Simulation summary

formula & symmetry & system & method & remark & result & experiment \\
\hline
Sc3RuPt2 & P4/mmm & - & PBEsol & - & D(E) averaged from about 0.4 eV below to about 0.4 eV above EF 0.427 states/eV per atom & - \\
AlV3NbTa & R3m, rhombohedral & - & r2SCAN+D3(BJ) & - & D(E) averaged from about 0.4 eV below to about 0.4 eV above EF 1.010 states/eV per atom; enthalpy of mixing ΔH_mix from the R-3m end members Nb2V3Al and Ta2V3Al 0.741 meV/atom & - \\
La2Co4SbAs3 & Amm2 & - & r²SCAN & - & D(E) averaged from about 0.4 eV below to about 0.4 eV above EF 0.501 states/eV per atom; spin polarization P close to the Fermi level -6.90 %; highest phonon frequency at q = 0 for the cell used in the calculation 265.6 1/cm; maximum local spin moment 1.042 Bohr magnetons; enthalpy of mixing ΔH_mix from the I4/mmm end members LaCo2As2 and LaCo2Sb2 13.27 meV/atom & - \\
Hf6Nb2VIn3 & Cmmm & - & PBEsol+SOC & - & D(E) averaged from about 0.4 eV below to about 0.4 eV above EF 0.974 states/eV per atom; largest orbital moment magnitude on any atom 0.079 Bohr magnetons & - \\
Sc3Hf2AlRh6 & Immm & -3.6% biaxial strain in the (010) plane & r²SCAN & - & D(E) averaged from about 0.4 eV below to about 0.4 eV above EF 0.440 states/eV per atom; strain energy per atom 4.769 meV/atom; ⟨σ∥⟩ (tension positive) -2.805 GPa & - \\
PVO4 & I41/amd, tetragonal & - & PBEsol & - & D(E) averaged from about 0.4 eV below to about 0.4 eV above EF 0.379 states/eV per atom; spin polarization P close to the Fermi level 100 %; maximum local spin moment 1.888 Bohr magnetons & PVO4 (Cmcm): ordered moment 0.8 μB (for V, 2 K, neutron powder diffraction) \\
PtSn2NbTe8 & P2/m, monoclinic & - & r2SCAN+D3(BJ) & - & D(E) averaged from about 0.4 eV below to about 0.4 eV above EF 0.504 states/eV per atom & - \\
SnAg4 & I4/m, tetragonal & - & WC & - & D(E) averaged from about 0.4 eV below to about 0.4 eV above EF 0.288 states/eV per atom & - \\
indium monoantimonide-IV & Cmcm, orthorhombic & +2.4% strain along the [001] axis, no transverse cell relaxation & PBEsol & - & D(E) averaged from about 0.4 eV below to about 0.4 eV above EF 0.384 states/eV per atom; uniaxial stress σ (positive in tension) 1.348 GPa & - \\
Al3Ga2BN2As4 & Cm, monoclinic & - & r²SCAN & - & D(E) averaged from about 0.4 eV below to about 0.4 eV above EF 0.066 states/eV per atom & - \\
Mg3Cd3Pt4Au2 & I4/mmm & - & PBEsol & - & D(E) averaged from about 0.4 eV below to about 0.4 eV above EF 0.281 states/eV per atom; arithmetic mean of the Voigt and Reuss shear moduli 46.98 GPa; Hill Young's modulus EH 126.2 GPa; highest phonon frequency at q = 0 for the cell used in the calculation 271.1 1/cm; polycrystalline Poisson's ratio ν (Hill average) 0.343; speed of sound (longitudinal, polycrystalline) 3.857 km s⁻¹ & - \\
Ga3Y6Mg2Si & I4mm, tetragonal & -2.4% biaxial strain in (001), no Poisson relaxation & PBEsol & - & D(E) averaged from about 0.4 eV below to about 0.4 eV above EF 0.626 states/eV per atom; strain energy per atom 11.68 meV/atom; ⟨σ∥⟩ (tension positive) -3.560 GPa & - \\
Al3NiRu2 & P4/mmm, tetragonal & - & r²SCAN & - & D(E) averaged from about 0.4 eV below to about 0.4 eV above EF 0.552 states/eV per atom & - \\
Ni5Pd3Ag2 & C2 & - & PBEsol+SOC & - & D(E) averaged from about 0.4 eV below to about 0.4 eV above EF 1.472 states/eV per atom; maximum local spin moment 0.713 Bohr magnetons; largest orbital moment magnitude on any atom 0.073 Bohr magnetons & - \\
Mo3TiSi2C6 & P3m1, trigonal & -0.75% axial strain in the [0001] direction & r2SCAN-L & - & D(E) averaged from about 0.4 eV below to about 0.4 eV above EF 0.447 states/eV per atom; strain energy per atom 0.648 meV/atom; uniaxial stress σ (positive in tension) -2.319 GPa & - \\
Ni4AuPdRh2Ge4 & I4mm, tetragonal & (001) biaxial strain, ε = +0.8% & v2-sregTM & - & D(E) averaged from about 0.4 eV below to about 0.4 eV above EF 0.330 states/eV per atom & - \\
Ni3O4 & Cmmm & - & optB86b-vdW+SOC & not the ground state; doubtful & D(E) averaged from about 0.4 eV below to about 0.4 eV above EF 0.820 states/eV per atom & - \\
Pt5Pd3B4 & Cm, monoclinic & - & LDA & - & D(E) averaged from about 0.4 eV below to about 0.4 eV above EF 0.272 states/eV per atom & - \\
Zn2Ca7SrBa2 & I4mm, tetragonal & keeping the Ba2SrCa7Mg2 lattice & r²SCAN & - & D(E) averaged from about 0.4 eV below to about 0.4 eV above EF 1.060 states/eV per atom & - \\
silicon(IV) selenide (SiSe2) & Pa-3, cubic & - & HSE06 & - & D(E) averaged from about 0.4 eV below to about 0.4 eV above EF 0.257 states/eV per atom & - \\
AlWSeS3 & Amm2, orthorhombic & - & HSE06 & doubtful: the cells may differ in a second way, such as a distortion that only some of them made, so their differences needn't come from the stated change & D(E) averaged from about 0.4 eV below to about 0.4 eV above EF 0.187 states/eV per atom & - \\
Cu2ZnSnS4 & P-42m & - & WC & - & D(E) averaged from about 0.4 eV below to about 0.4 eV above EF 0.162 states/eV per atom & - \\
Pt2Ti2S3Se5 & Pm, monoclinic & +1.5% axial strain in the [001] direction & optB86b-vdW & - & D(E) averaged from about 0.4 eV below to about 0.4 eV above EF 0.304 states/eV per atom & - \\
BiY2La2Sb & Imma, orthorhombic & - & PBEsol & - & D(E) averaged from about 0.4 eV below to about 0.4 eV above EF 1.124 states/eV per atom; highest phonon frequency at q = 0 for the cell used in the calculation 175.8 1/cm; enthalpy of mixing ΔH_mix from the P4/nmm end members LaYBi and LaYSb 2.180 meV/atom & - \\
Rh6LuY2Ca3 & Cmmm, orthorhombic & - & BEEF-vdW & - & D(E) averaged from about 0.4 eV below to about 0.4 eV above EF 0.416 states/eV per atom & - \\
NbTiZrN3 & P312, trigonal & - & r²SCAN & - & D(E) averaged from about 0.4 eV below to about 0.4 eV above EF 0.518 states/eV per atom & - \\
Au5Cr & Cmmm, orthorhombic & (001) biaxial strain, ε = -0.75% & HSE06 & - & D(E) averaged from about 0.4 eV below to about 0.4 eV above EF 0.217 states/eV per atom; maximum local spin moment 4.119 Bohr magnetons & - \\
FeCo3Al2 & P4/mmm & - & WC & - & D(E) averaged from about 0.4 eV below to about 0.4 eV above EF 0.497 states/eV per atom; spin polarization P close to the Fermi level -8.37 %; maximum local spin moment 2.800 Bohr magnetons & - \\
WRe2V3P6 & P-31m, trigonal & - & r²SCAN & - & D(E) averaged from about 0.4 eV below to about 0.4 eV above EF 0.445 states/eV per atom; highest phonon frequency at q = 0 for the cell used in the calculation 456.4 1/cm; enthalpy of mixing ΔH_mix from the P-3m1 end members VWP2 and VReP2 -9.319 meV/atom & - \\
Rh2MnTa & P4/mmm, tetragonal & - & HSE06 & doubtful: it relaxed to a cell whose proportions differ from the given one's by over 8% & D(E) averaged from about 0.4 eV below to about 0.4 eV above EF 0.355 states/eV per atom; spin polarization P close to the Fermi level -67.51 %; maximum local spin moment 4.158 Bohr magnetons & - \\
Fe2LaC2 & Fmmm, orthorhombic & - & TM & - & D(E) averaged from about 0.4 eV below to about 0.4 eV above EF 0.748 states/eV per atom & - \\
VHfGe & P4/nmm, tetragonal & - & AM05 & - & D(E) averaged from about 0.4 eV below to about 0.4 eV above EF 0.465 states/eV per atom & - \\